Formula & Symmetry & experimental value & Functional & Remark & Result \\
\hline
rhombohedral NdAlO$_3$ & R$\bar{3}$c & thermal conductivity = 7.5 W/(m K) (295 K) & HSE06 hybrid DFT & - & lattice contribution to the a-axis thermal conductivity at 300 K (HSE06 + BTE) 5.64 W/m·K; κ$_{lat}$ along the b axis at 300 K from the phonon Boltzmann equation in HSE06 5.64 W/m·K; lattice thermal conductivity along the c axis at 300 K (BTE, HSE06) 8.61 W/m·K; phonon mean free path at 50% cumulative lattice thermal conductivity at 300 K (BTE, HSE06) 3.5 nm; mean lattice contribution to the thermal conductivity at 300 K with all elements monoisotopic (Boltzmann equation, HSE06) 6.66 W/m·K; fractional four-phonon scattering rate Γ$_4$/Γ$_{tot}$ of heat-carrying phonons at 300 K from the HSE06 Boltzmann transport equation (BTE) 13.9 % \\
orthorhombic K$_2$PdTe$_2$ & Immm & - & HSE06 hybrid DFT & - & lattice contribution to the a-axis thermal conductivity at 300 K (HSE06 + BTE) 2.80 W/m·K; κ$_{lat}$ along the b axis at 300 K from the phonon Boltzmann equation in HSE06 0.76 W/m·K; lattice thermal conductivity along the c axis at 300 K (BTE, HSE06) 0.78 W/m·K; phonon mean free path at 50% cumulative lattice thermal conductivity at 300 K (BTE, HSE06) 17.9 nm; mean lattice contribution to the thermal conductivity at 300 K with all elements monoisotopic (Boltzmann equation, HSE06) 1.46 W/m·K; fractional four-phonon scattering rate Γ$_4$/Γ$_{tot}$ of heat-carrying phonons at 300 K from the HSE06 Boltzmann transport equation (BTE) 13.7 % \\
cubic La$_2$Pt$_2$O$_7$ & Fd$\bar{3}$m & - & HSE06 hybrid DFT & - & lattice contribution to the a-axis thermal conductivity at 300 K (HSE06 + BTE) 13.09 W/m·K; κ$_{lat}$ along the b axis at 300 K from the phonon Boltzmann equation in HSE06 13.09 W/m·K; lattice thermal conductivity along the c axis at 300 K (BTE, HSE06) 13.09 W/m·K; phonon mean free path at 50% cumulative lattice thermal conductivity at 300 K (BTE, HSE06) 134.5 nm; mean lattice contribution to the thermal conductivity at 300 K with all elements monoisotopic (Boltzmann equation, HSE06) 13.11 W/m·K; fractional four-phonon scattering rate Γ$_4$/Γ$_{tot}$ of heat-carrying phonons at 300 K from the HSE06 Boltzmann transport equation (BTE) 5.1 % \\
tetragonal CuCd$_2$AlSe$_4$ & I$\bar{4}$ & - & HSE06 hybrid DFT & - & lattice contribution to the a-axis thermal conductivity at 300 K (HSE06 + BTE) 4.26 W/m·K; κ$_{lat}$ along the b axis at 300 K from the phonon Boltzmann equation in HSE06 4.26 W/m·K; lattice thermal conductivity along the c axis at 300 K (BTE, HSE06) 3.60 W/m·K; phonon mean free path at 50% cumulative lattice thermal conductivity at 300 K (BTE, HSE06) 155.3 nm; mean lattice contribution to the thermal conductivity at 300 K with all elements monoisotopic (Boltzmann equation, HSE06) 4.08 W/m·K; 4-phonon to total scattering rate ratio τ$_{4ph}$⁻¹/τ$_{tot}$⁻¹ for heat-carrying modes at 300 K (HSE06) 15.4 % \\
Gd2HgO4 & C2/m & - & HSE06 hybrid DFT & without scattering by spins & lattice contribution to the a-axis thermal conductivity at 300 K (HSE06 + BTE) 5.33 W/m·K; κ$_{lat}$ along the b axis at 300 K from the phonon Boltzmann equation in HSE06 4.81 W/m·K; lattice thermal conductivity along the c axis at 300 K (BTE, HSE06) 4.82 W/m·K; mean lattice contribution to the thermal conductivity at 300 K with all elements monoisotopic (Boltzmann equation, HSE06) 4.71 W/m·K; lattice contribution to the thermal conductivity at 300 K, maximum over all directions (Boltzmann transport, HSE06) 5.53 W/m·K \\
monoclinic CuNbO$_3$ & C2/m & - & HSE06 hybrid DFT & - & lattice contribution to the a-axis thermal conductivity at 300 K (HSE06 + BTE) 2.76 W/m·K; κ$_{lat}$ along the b axis at 300 K from the phonon Boltzmann equation in HSE06 2.04 W/m·K; lattice thermal conductivity along the c axis at 300 K (BTE, HSE06) 3.08 W/m·K; phonon mean free path at 50% cumulative lattice thermal conductivity at 300 K (BTE, HSE06) 26.3 nm; mean lattice contribution to the thermal conductivity at 300 K with all elements monoisotopic (Boltzmann equation, HSE06) 2.66 W/m·K; fractional four-phonon scattering rate Γ$_4$/Γ$_{tot}$ of heat-carrying phonons at 300 K from the HSE06 Boltzmann transport equation (BTE) 14.9 % \\
tetragonal BeZnSn$_2$As$_4$ & I$\bar{4}$2m & - & HSE06 hybrid DFT & - & lattice contribution to the a-axis thermal conductivity at 300 K (HSE06 + BTE) 22.42 W/m·K; κ$_{lat}$ along the b axis at 300 K from the phonon Boltzmann equation in HSE06 22.42 W/m·K; lattice thermal conductivity along the c axis at 300 K (BTE, HSE06) 18.18 W/m·K; phonon mean free path at 50% cumulative lattice thermal conductivity at 300 K (BTE, HSE06) 212.2 nm; mean lattice contribution to the thermal conductivity at 300 K with all elements monoisotopic (Boltzmann equation, HSE06) 22.15 W/m·K; fractional four-phonon scattering rate Γ$_4$/Γ$_{tot}$ of heat-carrying phonons at 300 K from the HSE06 Boltzmann transport equation (BTE) 10.0 % \\
LuAlO$_3$ perovskite & - & thermal conductivity = 11 W/(m K) (perovskite, single crystal, 298 K, undoped, approximate average of literature data), thermal conductivity = 11 W/(m K) (perovskite, single crystal, undoped, approximate literature average) & HSE06 hybrid DFT & - & lattice contribution to the a-axis thermal conductivity at 300 K (HSE06 + BTE) 9.78 W/m·K; κ$_{lat}$ along the b axis at 300 K from the phonon Boltzmann equation in HSE06 11.00 W/m·K; lattice thermal conductivity along the c axis at 300 K (BTE, HSE06) 11.00 W/m·K; phonon mean free path at 50% cumulative lattice thermal conductivity at 300 K (BTE, HSE06) 81.3 nm; mean lattice contribution to the thermal conductivity at 300 K with all elements monoisotopic (Boltzmann equation, HSE06) 10.62 W/m·K; fractional four-phonon scattering rate Γ$_4$/Γ$_{tot}$ of heat-carrying phonons at 300 K from the HSE06 Boltzmann transport equation (BTE) 6.3 % \\
cubic NiO & - & thermal conductivity = 0.37 W/(cm K) (single crystal, 310 K), thermal conductivity = 0.4 W/(cm K) (273 K) & HSE06 hybrid DFT & without scattering by spins & lattice contribution to the a-axis thermal conductivity at 300 K (HSE06 + BTE) 39.92 W/m·K; κ$_{lat}$ along the b axis at 300 K from the phonon Boltzmann equation in HSE06 39.92 W/m·K; lattice thermal conductivity along the c axis at 300 K (BTE, HSE06) 39.92 W/m·K; mean lattice contribution to the thermal conductivity at 300 K with all elements monoisotopic (Boltzmann equation, HSE06) 41.33 W/m·K; HSE06 lattice thermal conductivity along the most conductive direction at 300 K 39.92 W/m·K \\
cubic Ca$_3$SbN & Pm$\bar{3}$m & - & HSE06 hybrid DFT & - & lattice contribution to the a-axis thermal conductivity at 300 K (HSE06 + BTE) 6.85 W/m·K; κ$_{lat}$ along the b axis at 300 K from the phonon Boltzmann equation in HSE06 6.85 W/m·K; lattice thermal conductivity along the c axis at 300 K (BTE, HSE06) 6.85 W/m·K; phonon mean free path at 50% cumulative lattice thermal conductivity at 300 K (BTE, HSE06) 13.5 nm; mean lattice contribution to the thermal conductivity at 300 K with all elements monoisotopic (Boltzmann equation, HSE06) 6.96 W/m·K; fractional four-phonon scattering rate Γ$_4$/Γ$_{tot}$ of heat-carrying phonons at 300 K from the HSE06 Boltzmann transport equation (BTE) 11.9 % \\
monoclinic CuTaO$_3$ & C2/m & - & HSE06 hybrid DFT & - & lattice contribution to the a-axis thermal conductivity at 300 K (HSE06 + BTE) 4.64 W/m·K; κ$_{lat}$ along the b axis at 300 K from the phonon Boltzmann equation in HSE06 3.57 W/m·K; lattice thermal conductivity along the c axis at 300 K (BTE, HSE06) 4.78 W/m·K; phonon mean free path at 50% cumulative lattice thermal conductivity at 300 K (BTE, HSE06) 68.1 nm; mean lattice contribution to the thermal conductivity at 300 K with all elements monoisotopic (Boltzmann equation, HSE06) 4.40 W/m·K; fractional four-phonon scattering rate Γ$_4$/Γ$_{tot}$ of heat-carrying phonons at 300 K from the HSE06 Boltzmann transport equation (BTE) 10.0 % \\
BaTiN₂ & P4/nmm & - & HSE06 hybrid DFT & - & lattice contribution to the a-axis thermal conductivity at 300 K (HSE06 + BTE) 10.64 W/m·K; κ$_{lat}$ along the b axis at 300 K from the phonon Boltzmann equation in HSE06 10.64 W/m·K; lattice thermal conductivity along the c axis at 300 K (BTE, HSE06) 6.73 W/m·K; phonon mean free path at 50% cumulative lattice thermal conductivity at 300 K (BTE, HSE06) 30.6 nm; mean lattice contribution to the thermal conductivity at 300 K with all elements monoisotopic (Boltzmann equation, HSE06) 9.41 W/m·K; fractional four-phonon scattering rate Γ$_4$/Γ$_{tot}$ of heat-carrying phonons at 300 K from the HSE06 Boltzmann transport equation (BTE) 5.7 % \\